Task: estimate the r2SCAN result for ordered Zr₀.₅Ti₀.₅Re₂ (P6₃mc).
Answer: atomic volume 16.8 A^3/atom

Q: What does PET-MAD-S 1.6 (machine-learned potential) give for Al₂Ga₃InP₂As₄ (P1)?
A: The atomic volume is 22.8 A^3/atom.

Q: What does PBE give for SnSi2Ge (Fmm2)?
A: The atomic volume is 26.3 A^3/atom.

Task: estimate the PBE result for cubic perovskite CdCsCl₃.
Answer: atomic volume 30.2 A^3/atom
In the lab, CdCsCl3 (Pm-3m) shows a volume of 28.12 Å³/atom (diffraction).